Simulation summary

formula  symmetry  case  method  remark  highest zone-center phonon frequency [cm-1]  experimental value
Al2PSb  P3m1  -3% biaxial strain in the (0001) plane  PBEsol  without LO-TO splitting  424  -
TiVCN  P3m1  -  PET-OMat-S (machine-learned potential)  without LO-TO splitting  727  -
rhombohedral aluminum carbide  -  -0.8% isotropic strain within the (0001) plane  PET-OMat-S (machine-learned potential)  without LO-TO splitting  823  Al4C3 (R-3m): highest zone-centre phonon = 864 cm⁻¹ (the highest of six Raman-active modes, at room temperature, by Raman spectroscopy, on a powder)
ZrPtGe  F-43m  -  PBE  without LO-TO splitting  205  -
zinc-blende CdTe  F-43m  -  PBEsol  without LO-TO splitting  142  highest zone-centre phonon = 141 cm⁻¹ (Raman scattering)
alpha-tin  -  -0.5% isotropic strain within the (001) plane  GFN1-xTB (tight binding)  without LO-TO splitting  216  Sn (alpha (diamond cubic), Fd-3m): highest zone-centre phonon = 196.7 cm⁻¹ (film, 300 K, Raman mapping)
sodium yttrium sulfide (NaYS2)  R-3m  -  PBEsol  without LO-TO splitting  272  highest zone-centre phonon = 279 cm⁻¹ (powder, Raman)
ZrLi  Pm-3m  lattice parameters set to ZrRu values  RPBE  without LO-TO splitting  426  -
TaMo3N4  P-6m2  -  MACE-MPA-0 (machine-learned potential)  without LO-TO splitting  595  -
C  Fd-3m  at 4 GPa  PBE  without LO-TO splitting  1306  C (diamond, Fd-3m) at ambient pressure: highest zone-centre phonon = 1333 cm⁻¹ (single crystal, confocal micro-Raman)
SrZn2As2  P-3m1  -  PBEsol  without LO-TO splitting  197  -
HfNi2Si2  I4/mmm  -  PET-OMAD-S (machine-learned potential)  without LO-TO splitting  521  -